{"compound": "ordered Hf1.5Zr0.5BiAs", "space_group": "P3m1", "method": "DFT-r2SCAN", "volume [Å³ per atom]": 22.6}
{"compound": "ZnIrFeNb", "space_group": "F-43m", "method": "DFT-r2SCAN", "volume [Å³ per atom]": 14.4}
{"compound": "ordered Ba0.5Ca0.5Sn", "space_group": "Cmcm", "method": "DFT-r2SCAN", "volume [Å³ per atom]": 34.3}
{"compound": "Rb5F6", "space_group": "C2/m", "method": "DFT-r2SCAN", "volume [Å³ per atom]": 24.7}
{"compound": "PdBa4P", "space_group": "C2/m", "method": "r2SCAN+rVV10", "volume [Å³ per atom]": 47.7}
{"compound": "BaCeCl6", "space_group": "C2/m", "method": "r2SCAN+rVV10", "volume [Å³ per atom]": 30.4}
{"compound": "Al4GaZn3Ba2", "space_group": "P-4m2", "method": "DFT-r2SCAN", "volume [Å³ per atom]": 22.4}
{"compound": "ZnLi6F8", "space_group": "Fm-3m", "method": "DFT-r2SCAN", "volume [Å³ per atom]": 9.1}
{"compound": "Al2PtPdLa2", "space_group": "Pmc2_1", "method": "DFT-r2SCAN", "volume [Å³ per atom]": 21.9}
{"compound": "Sn3Pd12Fe", "space_group": "P4/mmm", "method": "DFT-r2SCAN", "volume [Å³ per atom]": 15.6}
{"compound": "Ca6Ge2O", "space_group": "P2_1/c", "method": "DFT-r2SCAN", "volume [Å³ per atom]": 25.1}
{"compound": "CaSe2O5", "space_group": "Pbcn", "measured": "CaSe2O5 (Pbca): volume 14.98 Å³/atom (diffraction)", "method": "DFT-r2SCAN", "volume [Å³ per atom]": 16.4}
{"compound": "AlZnGe2As4", "space_group": "Fmm2", "method": "DFT-r2SCAN", "volume [Å³ per atom]": 23.1}
{"compound": "InScCaCl6", "space_group": "P-31c", "method": "r2SCAN+rVV10", "volume [Å³ per atom]": 29.3}
{"compound": "Au3RhHf2", "space_group": "P4mm", "method": "DFT-r2SCAN", "volume [Å³ per atom]": 17.8}
{"compound": "GaNbTaC", "space_group": "P6_3mc", "method": "DFT-r2SCAN", "volume [Å³ per atom]": 14.3}
{"compound": "RuCrV2", "space_group": "P4/mmm", "method": "DFT-r2SCAN", "volume [Å³ per atom]": 12.9}
{"compound": "NiCuCs2Cl6", "space_group": "I4/mmm", "method": "r2SCAN+U+rVV10", "volume [Å³ per atom]": 24.7}
{"compound": "LaYTe6", "space_group": "Amm2", "method": "r2SCAN+rVV10", "volume [Å³ per atom]": 31.2}
{"compound": "PtTi6Sb2", "space_group": "P-62m", "method": "DFT-r2SCAN", "volume [Å³ per atom]": 18.1}
{"compound": "Ga2MnBr2Cl6", "space_group": "C2/m", "method": "r2SCAN+U+rVV10", "volume [Å³ per atom]": 27.4}
{"compound": "ordered Ba0.5Sr0.5Te2", "space_group": "P4/nbm", "method": "r2SCAN+rVV10", "volume [Å³ per atom]": 36.5}
{"compound": "chervetite (lead pyrovanadate)", "measured": "volume 14.87 Å³/atom (diffraction)", "method": "DFT-r2SCAN", "volume [Å³ per atom]": 15.0}
{"compound": "BiCeLi2S4", "space_group": "P2/m", "method": "DFT-r2SCAN", "volume [Å³ per atom]": 22.1}